First-principles data

InGaS3 (Cmc21) by rev-vdW-DF2 → net magnetization 0.00 μ_B/atom
cubic perovskite CsCdBr3 (Pm-3m) by r2SCAN+rVV10 → ΔE_f -1.48 eV/atom [experiment: CsCdBr3 (P63/mmc): formation enthalpy -743 kJ/mol (powder, 298.1 K, solution calorimetry)]
Hf8Ti15OsO48 (P1) by r²SCAN → volume per atom 11.5 Å^3/atom
Bi8In4TaNb3O28 (P2/m) by HSE → bandgap calculated with spin–orbit coupling (SOC) 2.76 eV, mass per unit volume 8.39 g/cm3, E_hull (compound itself excluded from the hull) 65 meV atom⁻¹
double perovskite Ba2YBiO6 (Fm-3m) by r2SCAN+rVV10 → volume per atom 15.8 Å^3/atom [experiment: volume 15.73 Å³/atom (diffraction)]
Gd24Ga7BO48 (Cm) by r²SCAN (remark: the magnetic order is undecided) → highest magnetic moment on any atom 6.86 μB, magnetic polarization J 0.30 T, magnetic energy difference ΔE = E_other − E_FM (lowest-energy other order) -3 meV per magnetic atom
SmMgCo (Cmcm) by r²SCAN → average vacancy-set energy 1.56 eV
Sc2MgO (R-3m), interstitial B by r²SCAN → volume occupied by a single inserted B atom 4.9 Å3, total magnetic moment of the cell with one extra B atom relative to the pristine cell 0.00 μB